Be2Si8C9 (P3m1) | HSE06 | computed band-gap energy: 0.3 eV
Si3F10 (P-1, no. 2) | HSE06 | computed band-gap energy: 2.9 eV
W2Si3O12 (P213, no. 198) | r2SCAN | computed band-gap energy: 3.4 eV
RaTcO3 (Pm-3m, no. 221) | HSE06 | computed band-gap energy: 2.6 eV
Ti2Co2SnTe (P-4m2, no. 115) | r2SCAN+rVV10 | computed band-gap energy: 1.1 eV
alumina (Cm, no. 8) | HSE06 | computed band-gap energy: 5.3 eV [experiment: Al2O3 (α (corundum), R-3c): band gap 9.0 eV (approximate value)]
Au3BS3 (P-1, no. 2) | r2SCAN+rVV10 | computed band-gap energy: 1.4 eV
CaGe(BO3)2 (R-3, no. 148) | HSE06 | computed band-gap energy: 6.7 eV
CuCdPtTiO6 (P2221) | r2SCAN+rVV10 | computed band-gap energy: 0.8 eV
β-zinc molybdate | HSE06 | computed band-gap energy: 3.8 eV [experiment: band gap 3.22 eV (wolframite)]
In2GaC (P21/c, no. 14) | r2SCAN | computed band-gap energy: 0.0 eV
MgNiP2O7 (P1, no. 1) | HSE06 | computed band-gap energy: 5.0 eV
IrPSe (P213, no. 198) | HSE06 | computed band-gap energy: 2.2 eV
KNaNi2O4 (P1) | HSE06 | computed band-gap energy: 3.1 eV
RhVO4 (Imma) | r2SCAN+U | computed band-gap energy: 0.0 eV
SrSnSeS2 (Pnma, no. 62) | HSE06+D3 | computed band-gap energy: 1.4 eV
YSiBr5 (P21/m) | HSE06 | computed band-gap energy: 2.5 eV
Fe4CoGe2 (R-3m) | r2SCAN | computed band-gap energy: 0.0 eV
Hg3ZnS4 (I-42m, no. 121) | r2SCAN | computed band-gap energy: 0.4 eV
Ga19Sb15P4 (R3) | HSE06 | computed band-gap energy: 1.0 eV
GeAs2Te4 (R-3m) | HSE06 | computed band-gap energy: 0.5 eV
CsCdAs (P63/mmc, no. 194) | HSE06 | computed band-gap energy: 0.6 eV
SrCdO2 (R-3m, no. 166) | HSE06 | computed band-gap energy: 3.2 eV
LiB6C (Amm2, no. 38) | HSE06 | computed band-gap energy: 2.0 eV
Sr2HfO4 (Pbca) | r2SCAN | computed band-gap energy: 4.6 eV
ZnGa2As2S (Imm2, no. 44) | HSE06 | computed band-gap energy: 1.9 eV
Tl2HgS4 (I-42d, no. 122) | r2SCAN+rVV10 | computed band-gap energy: 0.5 eV
CsSc(SeO3)2 (Pnma) | HSE06 | computed band-gap energy: 5.8 eV [experiment: optical gap 5.2 eV (298 K, UV-vis diffuse reflectance)]
BaCu2O4 (P4/mnc, no. 128) | HSE06 | computed band-gap energy: 2.9 eV
Y4CoAl3W4O24 (P1), start: r²SCAN | GW (G0W0 from r2SCAN) | computed band-gap energy: 2.8 eV
chalcopyrite CuBSe2 | HSEsol | computed band-gap energy: 2.3 eV
Ti3S4 (P-3m1) | rev-vdW-DF2 | computed band-gap energy: 0.0 eV